chalcopyrite zinc germanium arsenide / evGW0@r²SCAN / calculated smallest valence-to-conduction band gap at the same k-point 1.156 eV; vs measured: band gap 1.15 eV
B2PSb in R3m, +1.5% biaxial strain in the (11-20) plane / r²SCAN50 / calculated smallest valence-to-conduction band gap at the same k-point 4.187 eV
CsInW2O8 in P-3m1, No. 164 / HSE06 / calculated smallest valence-to-conduction band gap at the same k-point 6.409 eV
marcasite-type RuAs2 in Pnnm, +3% uniaxial strain along [001] / HSE06 / calculated smallest valence-to-conduction band gap at the same k-point 1.506 eV
SrMg2TeO6 in R-3, No. 148, at 7.5 GPa / LDA / calculated smallest valence-to-conduction band gap at the same k-point 3.962 eV
Na2SiS3 in Cmc2_1, No. 36, on the lattice of Ag2SiS3 / SCAN0 / calculated smallest valence-to-conduction band gap at the same k-point 5.223 eV
β-magnesium silicide, +3% biaxial strain in the (110) plane, other dimensions held / r²SCAN0 / calculated smallest valence-to-conduction band gap at the same k-point 2.985 eV; vs measured: unstrained Mg2Si (antifluorite, Fm-3m): smallest direct gap 2.27 eV (E0 transition at k = 0, tentative assignment, electroreflectance)
SrAgP in P6_3/mmc, No. 194 / PBEsol / calculated smallest valence-to-conduction band gap at the same k-point 0.216 eV
InAl3N4 in Amm2 / HSE06 / calculated smallest valence-to-conduction band gap at the same k-point 3.176 eV
YGa4ScN6 in P3m1, No. 156 / HSE06 / calculated smallest valence-to-conduction band gap at the same k-point 3.053 eV / directionally averaged hole effective mass (harmonic mean) 0.656 mₑ
GeSi4C5 in I-4m2, on the lattice of SnSi4C5 / GFN1-xTB (tight binding) / calculated smallest valence-to-conduction band gap at the same k-point 2.315 eV
ZrSnSSe3 in P3m1, No. 156, at 0.5 GPa / RS-DDH / calculated smallest valence-to-conduction band gap at the same k-point 1.685 eV
In3Al2P2As3 in R3m, No. 160, +0.5% biaxial strain in the (0001) plane / LDA / calculated smallest valence-to-conduction band gap at the same k-point 0.285 eV
H3S2 in P1, No. 1 / r²SCAN+rVV10 / calculated smallest valence-to-conduction band gap at the same k-point 4.094 eV
alpha-tin in Fd-3m, No. 227, +1.2% biaxial strain in the (001) plane / HSE06 (remark: doubtful) / calculated smallest valence-to-conduction band gap at the same k-point 0.209 eV; vs measured: unstrained Sn (α (gray tin), Fd-3m): band gap 0.0 eV (zero-gap)
SrP3 in C2/m, No. 12 / GLLB-SC / calculated smallest valence-to-conduction band gap at the same k-point 1.743 eV
Cu2ZnZrSe4 in I-42m, +3% shear strain between [001] and [100] / LDA / calculated smallest valence-to-conduction band gap at the same k-point 0.789 eV
Sn2HfSiO6 in R3, No. 146 / rVV10 / calculated smallest valence-to-conduction band gap at the same k-point 3.111 eV
Ba2La4SO7 in R3m, +1.5% biaxial strain in the (0001) plane / DD-RSH-CAM / calculated smallest valence-to-conduction band gap at the same k-point 5.697 eV
Ca3GeO in Imma, No. 74, +1.5% biaxial strain in the (001) plane / HSE06 / calculated smallest valence-to-conduction band gap at the same k-point 0.594 eV / ΔE vs. the undeformed cell 4.150 meV per atom / average in-plane stress (tensile positive) 2.050 GPa; vs measured: Ca3GeO (Imma): optical gap 0.8 eV (from a Tauc plot for a direct gap, at room temperature, by diffuse reflectance, on a pressed powder)
Cu4TiTe4 in I-42m, No. 121 / r2SCAN / calculated smallest valence-to-conduction band gap at the same k-point 1.314 eV
ZrSnO4 in I4_1md, No. 109 / evGW0@r²SCAN / calculated smallest valence-to-conduction band gap at the same k-point 4.351 eV
SnTe in Pnma / HSE06 (remark: doubtful) / calculated smallest valence-to-conduction band gap at the same k-point 1.142 eV; vs measured: SnTe (Fm-3m): band gap 0.18 eV
LiCuAl2S4 in I-4 / DD-RSH-CAM / calculated smallest valence-to-conduction band gap at the same k-point 4.534 eV